According to PBEsol, tetragonal IrBaGe [#129] (+3% (001) biaxial strain, out-of-plane dimension fixed) has an electronic density of states near the Fermi level (within about 0.2 eV) of 0.771 states/eV per atom, a strain-induced change in total energy of 22.13 meV per atom and a mean in-plane stress σ∥ (positive = tensile) of 4.048 GPa.
According to HISS+SOC, cubic SnAu2Mg [#225] has an electronic density of states near the Fermi level (within about 0.2 eV) of 0.255 states/eV per atom and an average Fermi velocity of 10.83 10⁵ m/s.
According to HSE06, ZrAgZn2 [F-43m] has an electronic density of states near the Fermi level (within about 0.2 eV) of 0.317 states/eV per atom, an average Fermi velocity of 7.564 10⁵ m/s, a Voigt–Reuss–Hill shear modulus of 32.48 GPa, a VRH Young's modulus of 88.49 GPa, an elastic stiffness constant C11 of 127.8 GPa and an elastic stiffness constant C12 of 96.66 GPa.
According to PBEsol, tetragonal Rh4Cr [#87] (ε = +1% along [100], all other strain components zero) has an electronic density of states near the Fermi level (within about 0.2 eV) of 1.132 states/eV per atom, a spin polarisation near the Fermi level of 11.46 %, a maximum spin magnetic moment on a single atom of 1.642 Bohr magnetons, a strain-induced change in total energy of 1.769 meV per atom and a σ_uniaxial (tensile > 0) of 4.338 GPa.
At the HISS+SOC level, B1 HfN shows an electronic density of states near the Fermi level (within about 0.2 eV) of 0.248 states/eV per atom and an average Fermi velocity of 12.79 10⁵ m/s.
According to optB88-vdW, orthorhombic AlRu3Ti4 [#47] has an electronic density of states near the Fermi level (within about 0.2 eV) of 0.514 states/eV per atom.
At the PBEsol level, CaIr2Ge2 [I4/mmm] shows an electronic density of states near the Fermi level (within about 0.2 eV) of 0.282 states/eV per atom.
At the vdW-DF2 level, cubic BeSiB [#216] shows an electronic density of states near the Fermi level (within about 0.2 eV) of 0.381 states/eV per atom, an average Fermi velocity of 9.030 10⁵ m/s, an unscreened plasma energy averaged over polarisation directions of 9.267 eV and a bulk resistivity × MFP, directional mean of 5.617 10⁻¹⁶ Ω m².
At the HSE03 level, tetragonal AlZn3Ni4 [#139] (pressurized to 5 GPa) shows an electronic density of states near the Fermi level (within about 0.2 eV) of 0.293 states/eV per atom.
At the r²SCAN+rVV10 level, tetragonal CoNb2 [#140] (under biaxial strain of +1.5% in the (110) plane) shows an electronic density of states near the Fermi level (within about 0.2 eV) of 0.853 states/eV per atom, a strain-induced change in total energy of 4.827 meV per atom and a mean in-plane stress σ∥ (positive = tensile) of 3.212 GPa.
At the LDA level, orthorhombic Sn4CGe3 [#38] shows an electronic density of states near the Fermi level (within about 0.2 eV) of 0.242 states/eV per atom.
According to HSEsol, tetragonal Ag2Y3Sc [#123] has an electronic density of states near the Fermi level (within about 0.2 eV) of 0.780 states/eV per atom.
According to PBEsol, tetragonal NiCu2W [#123] has an electronic density of states near the Fermi level (within about 0.2 eV) of 1.384 states/eV per atom, an average Fermi velocity of 2.415 10⁵ m/s, an elastic stiffness constant C11 of 259.3 GPa, an elastic stiffness constant C12 of 270.2 GPa, an elastic stiffness constant C13 of 165.4 GPa and an elastic stiffness constant C33 of 283.8 GPa.
At the r²SCAN+rVV10 level, tetragonal ZnPt3V2 [#123] shows an electronic density of states near the Fermi level (within about 0.2 eV) of 0.547 states/eV per atom.
At the PBEsol+D3(BJ) level, tetragonal Bi4Sn2ZnHg [#82] shows an electronic density of states near the Fermi level (within about 0.2 eV) of 0.147 states/eV per atom.
At the LDA level, IrPdMg2 [Fm-3m] shows an electronic density of states near the Fermi level (within about 0.2 eV) of 0.328 states/eV per atom and an average Fermi velocity of 7.880 10⁵ m/s.
At the r²SCAN level, monoclinic Ga4In2AuAgLa2 [#5] (under biaxial strain of -1.6% in the (001) plane) shows an electronic density of states near the Fermi level (within about 0.2 eV) of 0.296 states/eV per atom, a strain-induced change in total energy of 5.615 meV per atom and a mean in-plane stress σ∥ (positive = tensile) of -2.585 GPa.
At the vdW-DF-cx level, tetragonal LaMg3 [#139] shows an electronic density of states near the Fermi level (within about 0.2 eV) of 0.727 states/eV per atom.
According to HSE06, PdGe2 [Pnnm] has an electronic density of states near the Fermi level (within about 0.2 eV) of 0.307 states/eV per atom.
According to SG4, TiTaIr2 [Pm] has an electronic density of states near the Fermi level (within about 0.2 eV) of 0.727 states/eV per atom and an average Fermi velocity of 3.513 10⁵ m/s.
According to LDA (VWN), tetragonal In2Nb5Ti [#139] has an electronic density of states near the Fermi level (within about 0.2 eV) of 0.702 states/eV per atom.
According to HSE06, monoclinic Sn7C [#6] (+1.8% shear, axes [001] and [010]) has an electronic density of states near the Fermi level (within about 0.2 eV) of 0.134 states/eV per atom, a strain-induced change in total energy of 0.811 meV per atom and a τ_shear of 0.491 GPa.
According to PBEsol, Ni6InSb [P-6m2] has an electronic density of states near the Fermi level (within about 0.2 eV) of 0.683 states/eV per atom, a Voigt–Reuss–Hill shear modulus of 72.54 GPa, a VRH Young's modulus of 192.8 GPa, an elastic stiffness constant C11 of 293.9 GPa, an elastic stiffness constant C12 of 134.2 GPa and an elastic stiffness constant C13 of 126.1 GPa.
According to HISS, L12 Mn3Ge [Pm-3m] has an electronic density of states near the Fermi level (within about 0.2 eV) of 0.433 states/eV per atom, a spin polarisation near the Fermi level of -48.53 % and a maximum spin magnetic moment on a single atom of 4.542 Bohr magnetons. Measurements on Mn3Ge (Pm-3m) find an ordered moment of 0.87 μB (powder, for Mn, saturation magnetisation per Mn).
At the HSE12 level, tetragonal PtRh [#129] shows an electronic density of states near the Fermi level (within about 0.2 eV) of 0.829 states/eV per atom and an average Fermi velocity of 5.698 10⁵ m/s.
At the LDA level, SrIrZn2 [R3m] shows an electronic density of states near the Fermi level (within about 0.2 eV) of 0.485 states/eV per atom and an average Fermi velocity of 4.223 10⁵ m/s.
According to HSE03, full-Heusler GaCo2Fe has an electronic density of states near the Fermi level (within about 0.2 eV) of 0.790 states/eV per atom, a spin polarisation near the Fermi level of -67.31 % and a maximum spin magnetic moment on a single atom of 3.230 Bohr magnetons.
At the LDA (VWN) level, hexagonal Ga2Pd4YCa [#187] shows an electronic density of states near the Fermi level (within about 0.2 eV) of 0.500 states/eV per atom.
At the PBEsol level, HfCo2B2 [I4/mmm] shows an electronic density of states near the Fermi level (within about 0.2 eV) of 0.387 states/eV per atom, a Voigt–Reuss–Hill shear modulus of 179.1 GPa, a VRH Young's modulus of 439.2 GPa, an elastic stiffness constant C11 of 454.4 GPa, an elastic stiffness constant C12 of 188.2 GPa and an elastic stiffness constant C13 of 171.0 GPa.
At the r²SCAN-L level, B2 GaCo (under biaxial strain of +1% in the (111) plane) shows an electronic density of states near the Fermi level (within about 0.2 eV) of 0.708 states/eV per atom, an average Fermi velocity of 2.520 10⁵ m/s, a strain-induced change in total energy of 1.989 meV per atom and a mean in-plane stress σ∥ (positive = tensile) of 3.833 GPa.
According to revTPSS, inverse Heusler Fe2CoSi [F-43m] has an electronic density of states near the Fermi level (within about 0.2 eV) of 0.342 states/eV per atom, an average Fermi velocity of 4.580 10⁵ m/s, a spin polarisation near the Fermi level of 68.50 % and a maximum spin magnetic moment on a single atom of 2.626 Bohr magnetons.
At the HSE06 level, B2 AlPd [#221] (under biaxial strain of +2.4% in the (001) plane) shows an electronic density of states near the Fermi level (within about 0.2 eV) of 0.263 states/eV per atom and an average Fermi velocity of 12.61 10⁵ m/s.